Calculated properties

hybrid DFT (HSE06) predicts that K3LiO2 in Pn-3m (external pressure of 12 GPa) has a computed band gap of 3.6 eV.
DFT (PBE) predicts that cadmium pyrophosphate (Cd2P2O7) in C2/m (external pressure of 3 GPa) has an atomic volume of 13 A^3/atom. In the lab, Cd2P2O7 (P-1) at ambient pressure shows a volume of 12.12 Å³/atom (292 K, diffraction).
SevenNet-l3i5 (machine-learned potential) predicts that InBSb2 in P3m1 (external pressure of 6 GPa) has an atomic volume of 22 A^3/atom.
DFT (r2SCAN) predicts that Zr2TiVSi4 in Pmm2 (external pressure of 3 GPa) has an atomic volume of 16 A^3/atom.
PBE+rVV10L gives AlIr in R-3m (in the unit cell of AlCu) a density of states within about 0.2 eV of the Fermi energy of 0.482 states/eV per atom and a mean Fermi speed of 7.379 10⁵ m/s.
DFT (r2SCAN) gives Ba4Ni6SO16 in Fmm2 a highest spin magnetic moment among all atomic sites of 1.810 Bohr magnetons.
DFT (PBE) gives CaMn2PAs in P3m1 a formation enthalpy of -0.7 eV atom⁻¹.
DFT (r2SCAN) predicts that In4Al2P3Sb3 in Cm (+3% biaxial strain parallel to (001), zero out-of-plane strain) (remark: doubtful: the gap is so narrow that the bands may be crossed or inverted) has a computed minimum direct energy gap of 0.123 eV.
PET-OMat-S (machine-learned potential) predicts that tungsten mononitride (WN) in P63mc has a formation enthalpy of -0.2 eV atom⁻¹. Experiment gives WN (phase not stated) a formation enthalpy of -24 kJ/mol.
HSE06@PBE predicts that Li2TaNbO6 in R3 (ε_biax = +0.75% in the (0001) plane) has a computed band gap of 5.4 eV.
DFT (PBEsol) gives NiAu2AgSn4 in P2/m a ρ of 10.32 g/cm3, a mean nearest-neighbour (NN) spacing of 2.674 angstrom, an a-axis lattice constant of 5.440 angstrom, a unit-cell parameter b of 4.162 angstrom, a lattice constant c of 7.361 angstrom and a conventional unit cell angle β of 91.11 °.
DFT (PBE) gives IrPtSi2 in P21/m (-2.4% biaxial strain in the (001) plane) an a-axis lattice constant of 5.342 angstrom, a unit-cell parameter b of 3.494 angstrom, a lattice constant c of 6.224 angstrom, a ρ of 12.68 g/cm3, a mean nearest-neighbour (NN) spacing of 2.414 angstrom and a shortest center-to-vertex distance in the Si coordination polyhedron of 2.400 angstrom.